Simulation summary

monoclinic Pd4InGaAl4 [No. 12]; DFT-r2SCAN; cell volume per atom 16.7 Å3/atom
tetragonal YRu2SiP [No. 107]; TM; E_f -1.08 eV atom⁻¹
monoclinic FrAu2CuSe2 [No. 12]; r2SCAN+D3(BJ)-ATM+SOC; cell volume per atom 30.9 Å3/atom
tetragonal CaLu2Ru [No. 123], on the lattice of CaY2Ru; DFT-PBEsol; room-temperature resistivity 12.2 micro-ohm cm
hexagonal Ba3MgO4 [No. 194]; rigid-ion Morse (force field) (remark: doubtful: the cell is unstable against strain in DFT); elastic constant C11 -240.1 GPa; elastic constant C12 373.8 GPa; elastic constant C13 32.77 GPa; elastic constant C33 146.6 GPa; elastic constant C44 32.77 GPa
orthorhombic CdS [No. 59]; DFT-PBEsol (remark: without LO-TO splitting); ω_max(Γ) 331 1/cm [experimental value: CdS (F-43m): highest zone-centre phonon = 246 cm⁻¹ (film, 4.1 nm, 100 K, in situ resonant Raman)]
orthorhombic AlNbO4 [No. 65]; MACE-MPA-0 (machine-learned potential); E_f -2.86 eV atom⁻¹
orthorhombic La2Ni8PtSi [No. 71]; DFT-PBEsol; density of electronic states g(E) within roughly 0.4 eV on either side of the Fermi level 0.845 states/eV per atom; Voigt–Reuss–Hill shear modulus 64.09 GPa; polycrystalline Young's modulus (Hill) 169.9 GPa; polycrystalline Poisson's ratio ν (Hill average) 0.326; speed of sound (longitudinal, polycrystalline) 5.115 km/s; transverse elastic wave velocity in the polycrystal 2.601 km/s
tetragonal ScHfZnCd [No. 99]; DFT-r2SCAN; cell volume per atom 19.6 Å3/atom
cubic Ni2In [No. 227], on the lattice of Cu2In; PBEsol+SOC; density of electronic states g(E) within roughly 0.2 eV on either side of the Fermi level 1.446 states/eV per atom; maximum local spin moment 0.001 μ_B
orthorhombic SrNi2Ge2 [No. 69]; r2SCAN+rVV10; cell volume per atom 17.6 Å3/atom
rhombohedral BaMgSe2O6 [No. 148]; DFT-r2SCAN (remark: without LO-TO splitting); ω_max(Γ) 815 1/cm